Benchmark for olivine-type Ca2GeO4

Volume
- calculated, PBE0: 14.5 Å³/atom
- calculated, r2SCAN0: 14.27 Å³/atom
- calculated, r2SCAN+rVV10: 14.28 Å³/atom
- calculated, r2SCANh: 14.36 Å³/atom
- calculated, HSE06 hybrid DFT: 14.52 Å³/atom
- calculated, r2SCAN+U: 14.44 Å³/atom
- calculated, r2SCAN meta-GGA: 14.44 Å³/atom
- lab: 14.46 Å³/atom (295 K, diffraction)
- lab: 14.46 Å³/atom (295 K, diffraction)

Density
- calculated, r2SCAN meta-GGA: 3.56 g/cm³
- calculated, r2SCAN+U: 3.56 g/cm³
- calculated, r2SCAN+rVV10: 3.6 g/cm³
- calculated, r2SCANh: 3.58 g/cm³
- calculated, HSE06 hybrid DFT: 3.54 g/cm³
- calculated, PBE0: 3.55 g/cm³
- calculated, r2SCAN0: 3.6 g/cm³
- lab: 3.53 g/cm³ (γ, olivine type)